Simulation summary

HSE gives the (0001) facet of trigonal Co2GaGe2 (cobalt gallium germanide) in P-3m1 (d_slab = 14.1 Å) a calculated band gap of 0.0 eV.
HSE12 gives the (100) facet of tetragonal Hf2NiZnN (hafnium nickel zinc nitride) in P4/nmm (d_slab = 10.2 Å) a calculated band gap of 0.0 eV.
HSE06+D3(BJ) predicts that a sheet of Ti2TeSe6 in C2/m (3 layers) has a calculated band gap of 0.6 eV.
r2SCAN+SOC gives the tetragonal intermetallic V3Mo2Ru (101) surface in P4/mmm (d_slab = 11.4 Å) a calculated band gap of 0.0 eV.
Experiment gives BaCu2Se2 (Pnma) an optical gap of 1.8 eV (roughly, at room temperature, by optical transmission and diffuse reflectance, on a polycrystal). r²SCAN predicts that orthorhombic BaCu2Se2 (barium copper selenide) in Pnma has a calculated band gap of 1.1 eV.
r²SCAN gives NiPdSn8 in C222 a calculated band gap of 0.0 eV.
In the lab, bulk Ir (phase not stated) shows a band gap of 0 eV (metallic, no gap). vdW-DF-C09 gives the rhombohedral iridium (10-11) surface in R-3m (d_slab = 11.7 Å) a calculated band gap of 0.0 eV.
HSEsol gives the rhombohedral intermetallic Mg4Pt2Ag (0001) surface in R-3m (d_slab = 14.2 Å) a calculated band gap of 0.0 eV.
When bulk Ba2YNbO6 (Fm-3m) is measured, the band gap is 3.8 eV (powder, diffuse reflectance). HSE06@PBE gives the cubic double perovskite barium yttrium niobate (110) surface (d_slab = 5.9 Å) a calculated band gap of 3.7 eV.
HSE predicts that the (110) surface of MoPt2SiGe2 in Pmc21 (9.9 Å film) has a calculated band gap of 0.0 eV.
SCAN0 gives Be2GeSiAs2P2 in P1 a calculated band gap of 2.2 eV.
HSE predicts that monoclinic Ag4Cu2AsPSe8 in C2 has a calculated band gap of 0.8 eV.
HSE gives monoclinic LuScGe2 (lutetium scandium germanide) in Pm a calculated band gap of 0.0 eV.
r²SCAN predicts that YCuSTe in P21/c has a calculated band gap of 0.7 eV.
HSE gives the (010) surface of Fe4Co3PtNi2 in Amm2 (3.6 Å film) a calculated band gap of 0.0 eV.
HSE predicts that the tetragonal intermetallic WRu4Al3 (100) surface in I4/mmm (d_slab = 4.2 Å) has a calculated band gap of 0.0 eV.